DFT results

Calculations on AlIn₂Cu₃O₆ in C2/m with SevenNet-0 (machine-learned potential) yield a formation energy from the elements of -1.44 eV/atom.

Calculations on FeSbAs in Pmn2₁ with PBEsol (remark: doubtful: it includes the strain energy of another functional's geometry) yield a formation energy from the elements of -0.08 eV/atom.

Calculations on CoIrRu₂ in I4/mmm with LDA (remark: doubtful: it includes the strain energy of another functional's geometry) yield a formation energy from the elements of 0.09 eV/atom.

With MACE-MPA-0 (machine-learned potential), we obtain for an isolated sheet of NbSeTe in P6₃mc (1 layer) (remark: doubtful: it includes the strain energy of another functional's geometry) a formation energy from the elements of -0.67 eV/atom.

With PBEsol, we obtain for ordered Ga₀.₈Al₀.₂P₀.₈Sb₀.₂ in Cm a formation energy from the elements of -0.34 eV/atom.

With PBE, we obtain for NbTaScYO₈ in P2 (remark: doubtful: it includes the strain energy of another functional's geometry) a formation energy from the elements of -3.15 eV/atom.

Calculations on BaReH₉ (barium nonahydridorhenate) in P6₃/mmc with PET-OMAD-S (machine-learned potential) yield a formation energy from the elements of -0.34 eV/atom.

With PBEsol, we obtain for SnGeTe2 in Cm a formation energy from the elements of -0.19 eV/atom.

With revPBE+D3(BJ), we obtain for BaSi (barium monosilicide) in Cmcm (remark: doubtful: it includes the strain energy of another functional's geometry) a formation energy from the elements of -0.48 eV/atom. Experiment gives BaSi (Cmcm) a formation enthalpy of -100.2 kJ/mol, or -0.5193 eV/atom (powder, Knudsen effusion vapour pressures).

With PBEsol, we obtain for InAlGaN3 in Cm (remark: doubtful: it includes the strain energy of another functional's geometry) a formation energy from the elements of -0.61 eV/atom.

Calculations on rock-salt potassium hydride with vdW-DF-C09 yield a formation energy from the elements of -0.39 eV/atom. When it is measured, the formation enthalpy is -57.7 kJ/mol (powder, tabulated standard enthalpy of formation).

With SevenNet-l3i5+D3(BJ) (machine-learned potential), we obtain for Cd2MnS3 in P3m1 (remark: not the ground state) a formation energy from the elements of -0.67 eV/atom.

With SevenNet-0 (machine-learned potential), we obtain for GeSi₃C₃Sn in R3m a formation energy from the elements of 0.26 eV/atom.

Calculations on Sr3CdGe4Si in Cm with PET-MAD-S 1.6 (machine-learned potential) yield a formation energy from the elements of -0.48 eV/atom.

Calculations on ordered In₀.₂₅Ga₀.₇₅S in Pm with WC (remark: doubtful: it includes the strain energy of another functional's geometry) yield a formation energy from the elements of -0.57 eV/atom.

With LAK, we obtain for Ca₂SrAsBr₃ in P4/mmm a formation energy from the elements of -2.10 eV/atom.

Calculations on Sb4Se3Te3 in C2/m with PBE+D3(BJ) yield a formation energy from the elements of -0.19 eV/atom.

Calculations on PtHfS₂Te₂ in Pm with SevenNet-0 (machine-learned potential) (remark: doubtful: it includes the strain energy of another functional's geometry) yield a formation energy from the elements of -0.73 eV/atom.

With SCAN, we obtain for Ga₃ScO₆ in R3 (remark: doubtful: it includes the strain energy of another functional's geometry) a formation energy from the elements of -2.44 eV/atom.

Calculations on an isolated sheet of GeSb₂Se₂Te₂ in R3m (1 layer) with rev-vdW-DF2 yield a formation energy from the elements of 0.02 eV/atom.

With rev-vdW-DF2, we obtain for Hf4TiSnS12 in P-1 a formation energy from the elements of -1.44 eV/atom.

With PBE, we obtain for NiCoSi₄ in R3̄m a formation energy from the elements of -0.44 eV/atom.

Calculations on V₆As₅P in P6̄2m with PBEsol yield a formation energy from the elements of -0.58 eV/atom.

Calculations on InGaAl2Sb4 in I-42m with LDA yield a formation energy from the elements of -0.16 eV/atom.

Calculations on MnNb₂HfP₂ in Pmn2₁ with r2SCAN+rVV10 (remark: doubtful: it includes the strain energy of another functional's geometry) yield a formation energy from the elements of -0.82 eV/atom.

With r²SCAN, we obtain for NiTiGe₂ in Pmn2₁ a formation energy from the elements of -0.30 eV/atom.

Calculations on InAlPBi in R3m with PBEsol yield a formation energy from the elements of -0.08 eV/atom.

With PBEsol, we obtain for YScTa2O8 in P2 a formation energy from the elements of -3.31 eV/atom.

Calculations on α-lanthanum sesquisulfide with revPBE+D3 (remark: doubtful: it includes the strain energy of another functional's geometry) yield a formation energy from the elements of -2.32 eV/atom. In the lab, it shows a formation enthalpy of -1287 kJ/mol (orthorhombic).

With SevenNet-0 (machine-learned potential), we obtain for ilmenite-type LN a formation energy from the elements of -2.49 eV/atom. Experiment gives LiNbO3 (hexagonal, R3c) a formation enthalpy of -2.8299 eV/atom (298 K).

Calculations on In₆Te₃Se₂S in Cm with r²SCAN (remark: doubtful: it includes the strain energy of another functional's geometry) yield a formation energy from the elements of -0.51 eV/atom.

With PBEsol, we obtain for Zr₃Te₂S in R32 (remark: doubtful: it includes the strain energy of another functional's geometry) a formation energy from the elements of -1.14 eV/atom.